First-principles data

tetragonal Sc₅HfMn₄ intermetallic in P4/mmm / PET-OMat-S (machine-learned potential) (remark: doubtful: it relaxed to a cell whose proportions differ from the given one's by over 8%) / Hill-averaged shear modulus G_H: 29.28 GPa / VRH Young's modulus: 71.30 GPa / C11: 82.22 GPa / C12: 21.52 GPa / C13: 35.68 GPa / C33: 42.46 GPa
orthorhombic Ga₄N₃P in Amm2 / PET-OMat-S (machine-learned potential) / Hill-averaged shear modulus G_H: 76.90 GPa / VRH Young's modulus: 191.0 GPa / ν_VRH: 0.242 / calculated Vickers hardness (empirical relation): 11.61 GPa / aggregate compressional wave velocity V_P: 6.551 km/s / transverse acoustic velocity v_T in polycrystalline form: 3.823 km/s
Hg3Cd5S7Se in P3m1 / Stillinger-Weber (force field) / Hill-averaged shear modulus G_H: 32.91 GPa / VRH Young's modulus: 83.96 GPa / C11: 109.0 GPa / C12: 41.04 GPa / C13: 37.02 GPa / C33: 113.3 GPa
Ta5Rh in C2/m / MACE-MPA-0 (machine-learned potential) / Hill-averaged shear modulus G_H: 64.18 GPa / VRH Young's modulus: 176.8 GPa / ν_VRH: 0.378 / aggregate compressional wave velocity V_P: 4.522 km/s / transverse acoustic velocity v_T in polycrystalline form: 2.005 km/s / Debye characteristic temperature from elastic data: 259.6 K
rhombohedral ordered Cd₀.₂Zn₀.₈Te in R-3m / PET-OMAD-S (machine-learned potential) / Hill-averaged shear modulus G_H: 19.17 GPa / VRH Young's modulus: 51.66 GPa / C11: 78.13 GPa / C12: 44.61 GPa / C13: 45.39 GPa / C33: 80.64 GPa
SrMgPF in P4/nmm / r2SCAN+rVV10 / Hill-averaged shear modulus G_H: 35.74 GPa / VRH Young's modulus: 89.20 GPa / C11: 131.8 GPa / C12: 18.96 GPa / C13: 38.22 GPa
cubic HfO2 in Fm-3m / rVV10+U / Hill-averaged shear modulus G_H: 108.9 GPa / VRH Young's modulus: 284.7 GPa / C11: 541.8 GPa / C12: 98.52 GPa / C44: 64.73 GPa; vs expt.: HfO2 (P21/c): shear modulus = 109.2 GPa (powder, sonic resonance at room temperature); HfO2 (phase not stated): Young's modulus = 220 GPa
monoclinic Sc₃Au₂Al₄ intermetallic in C2/m / SevenNet-0 (machine-learned potential) / Hill-averaged shear modulus G_H: 27.61 GPa / VRH Young's modulus: 74.38 GPa / ν_VRH: 0.347 / aggregate compressional wave velocity V_P: 4.295 km/s / transverse acoustic velocity v_T in polycrystalline form: 2.079 km/s / Debye characteristic temperature from elastic data: 263.6 K
Ba4Au2SbP in P2/m, on the lattice of Ba4Au2AsP / r2SCAN / Hill-averaged shear modulus G_H: 14.51 GPa / VRH Young's modulus: 37.72 GPa / ν_VRH: 0.300 / aggregate compressional wave velocity V_P: 2.886 km/s / transverse acoustic velocity v_T in polycrystalline form: 1.543 km/s
tetragonal HfAg₈ intermetallic in I4/mmm / SevenNet-0 (machine-learned potential) / Hill-averaged shear modulus G_H: 20.18 GPa / VRH Young's modulus: 56.45 GPa / C11: 123.3 GPa / C12: 71.21 GPa / C13: 84.14 GPa / C33: 107.2 GPa
tetragonal ordered Cd₀.₂₅Hg₀.₇₅Te in I-42m / SevenNet-0 (machine-learned potential) / Hill-averaged shear modulus G_H: 9.28 GPa / VRH Young's modulus: 25.47 GPa / C11: 40.52 GPa / C12: 29.85 GPa / C13: 29.82 GPa / C33: 40.55 GPa
orthorhombic Pt₃Ag₅ intermetallic in Cmmm / PBEsol / Hill-averaged shear modulus G_H: 43.16 GPa / VRH Young's modulus: 119.3 GPa / total energy with respect to the R-3m structure: 50.84 meV atom⁻¹ / ν_VRH: 0.382 / aggregate compressional wave velocity V_P: 3.927 km/s / transverse acoustic velocity v_T in polycrystalline form: 1.714 km/s
tetragonal Al₅PtNi₂ intermetallic in I4/mmm / EAM (force field) / Hill-averaged shear modulus G_H: 42.10 GPa / VRH Young's modulus: 112.2 GPa / C11: 155.6 GPa / C12: 95.05 GPa / C13: 92.55 GPa / C33: 135.2 GPa
monoclinic C₄H₉Cl₂F₃O₃PTeSb in P2₁/c / rVV10 / Hill-averaged shear modulus G_H: 7.18 GPa / VRH Young's modulus: 18.67 GPa / ν_VRH: 0.299
InAl2P2Sb in Cm / PET-OMAD-S (machine-learned potential) / Hill-averaged shear modulus G_H: 31.95 GPa / VRH Young's modulus: 82.34 GPa / ν_VRH: 0.288 / calculated Vickers hardness (empirical relation): 4.825 GPa / aggregate compressional wave velocity V_P: 5.200 km/s / transverse acoustic velocity v_T in polycrystalline form: 2.835 km/s
tetragonal Ni₂CoCuIn₈ intermetallic in P422 / PET-OMat-S (machine-learned potential) / Hill-averaged shear modulus G_H: 19.86 GPa / VRH Young's modulus: 53.80 GPa / C11: 104.3 GPa / C12: 65.40 GPa / C13: 47.41 GPa / C33: 61.27 GPa
In4AlSb4As in R3m / MACE-MPA-0 (machine-learned potential) / Hill-averaged shear modulus G_H: 18.74 GPa / VRH Young's modulus: 49.20 GPa / C11: 74.95 GPa / C12: 31.61 GPa / C13: 25.43 GPa / C33: 78.73 GPa
tetragonal Ti₅Mo₄Al intermetallic in P4/mmm / PET-OMAD-S (machine-learned potential) / Hill-averaged shear modulus G_H: 27.46 GPa / VRH Young's modulus: 77.56 GPa / C11: 202.9 GPa / C12: 127.4 GPa / C13: 114.1 GPa / C33: 208.4 GPa
Ni5Ag3 in Pmm2 / EAM (force field) / Hill-averaged shear modulus G_H: 25.78 GPa / VRH Young's modulus: 72.12 GPa / ν_VRH: 0.399 / aggregate compressional wave velocity V_P: 4.057 km/s / transverse acoustic velocity v_T in polycrystalline form: 1.665 km/s / Debye characteristic temperature from elastic data: 234.1 K
monoclinic HfSnSSe₃ in Pm / r2SCAN+rVV10 / Hill-averaged shear modulus G_H: 18.60 GPa / VRH Young's modulus: 46.80 GPa / ν_VRH: 0.258
rhombohedral Sc₂NiAl₃ intermetallic in R-3m / MACE-MPA-0 (machine-learned potential) / Hill-averaged shear modulus G_H: 64.49 GPa / VRH Young's modulus: 161.2 GPa / C11: 189.1 GPa / C12: 63.65 GPa / C13: 64.63 GPa / C33: 204.2 GPa
trigonal indium gallium aluminum arsenide InGa₂Al₃As₆ in P3m1 / r2SCAN / Hill-averaged shear modulus G_H: 41.36 GPa / VRH Young's modulus: 103.9 GPa / C11: 130.8 GPa / C12: 46.99 GPa / C13: 31.94 GPa
monoclinic Co₄PdCu intermetallic in Cm / MACE-MPA-0 (machine-learned potential) / Hill-averaged shear modulus G_H: 84.92 GPa / VRH Young's modulus: 220.4 GPa / ν_VRH: 0.298 / aggregate compressional wave velocity V_P: 5.604 km/s / transverse acoustic velocity v_T in polycrystalline form: 3.007 km/s / Debye characteristic temperature from elastic data: 437.2 K
orthorhombic CdAu₂GeS₄ in Pmn2₁ / PET-MAD-S 1.6 (machine-learned potential) / Hill-averaged shear modulus G_H: 12.01 GPa / VRH Young's modulus: 31.22 GPa / ν_VRH: 0.300 / aggregate compressional wave velocity V_P: 2.567 km/s / transverse acoustic velocity v_T in polycrystalline form: 1.373 km/s / Debye characteristic temperature from elastic data: 160.4 K
Cu3Ni3Cd2 in Pmmm / MACE-MPA-0 (machine-learned potential) / Hill-averaged shear modulus G_H: 52.00 GPa / VRH Young's modulus: 137.1 GPa / ν_VRH: 0.318 / aggregate compressional wave velocity V_P: 4.635 km/s / transverse acoustic velocity v_T in polycrystalline form: 2.394 km/s / Debye characteristic temperature from elastic data: 334.8 K
orthorhombic FeCoPtPd intermetallic in Pmmm / MACE-MPA-0 (machine-learned potential) / Hill-averaged shear modulus G_H: 93.00 GPa / VRH Young's modulus: 241.1 GPa / ν_VRH: 0.296 / aggregate compressional wave velocity V_P: 5.064 km/s / transverse acoustic velocity v_T in polycrystalline form: 2.725 km/s / Debye characteristic temperature from elastic data: 377.6 K
ferroelectric LiTaO3 in R3c / MACE-MPA-0 (machine-learned potential) / Hill-averaged shear modulus G_H: 83.51 GPa / VRH Young's modulus: 202.6 GPa / C11: 217.8 GPa / C12: 47.90 GPa / C13: 73.44 GPa / C33: 239.8 GPa; vs expt.: shear modulus = 92.02 GPa (trigonal, 298 K, Hill average of single-crystal elastic constants), Young's modulus = 200 GPa (approximate value), C11 = 228 GPa (single crystal, 298 K, constant electric field), C12 = 47 GPa (single crystal, 298 K, constant field), C13 = 80 GPa (single crystal, 298 K, constant field), C33 = 271 GPa (single crystal, 298 K, constant field)
orthorhombic cobalt nickel aluminum germanide Co₃Ni₃Al₅Ge in Cmm2 / MACE-MPA-0 (machine-learned potential) / Hill-averaged shear modulus G_H: 76.59 GPa / VRH Young's modulus: 200.9 GPa / ν_VRH: 0.311 / aggregate compressional wave velocity V_P: 6.540 km/s / transverse acoustic velocity v_T in polycrystalline form: 3.422 km/s / Debye characteristic temperature from elastic data: 499.8 K
trigonal BiTeF in P3m1 / SevenNet-l3i5+D3(BJ) (machine-learned potential) / Hill-averaged shear modulus G_H: 14.03 GPa / VRH Young's modulus: 37.44 GPa / C11: 91.30 GPa / C12: 48.65 GPa / C13: 32.36 GPa / C33: 27.54 GPa
rhombohedral mercury zinc sulfide Hg₂Zn₅S₇ in R3m / PBEsol / Hill-averaged shear modulus G_H: 26.58 GPa / VRH Young's modulus: 70.90 GPa / C11: 103.3 GPa / C12: 52.64 GPa / C13: 48.30 GPa
cubic sodium lead rhodium hydride NaPbRhH₆ in F-43m / MACE-MPA-0 (machine-learned potential) / Hill-averaged shear modulus G_H: 11.92 GPa / VRH Young's modulus: 32.62 GPa / C11: 66.72 GPa / C12: 28.58 GPa / C44: 8.62 GPa / ν_VRH: 0.368
cubic Mg₂NiLi intermetallic in Fm-3m / MACE-MPA-0 (machine-learned potential) / Hill-averaged shear modulus G_H: 27.92 GPa / VRH Young's modulus: 70.54 GPa / C11: 71.46 GPa / C12: 38.73 GPa / C44: 39.93 GPa / ν_VRH: 0.263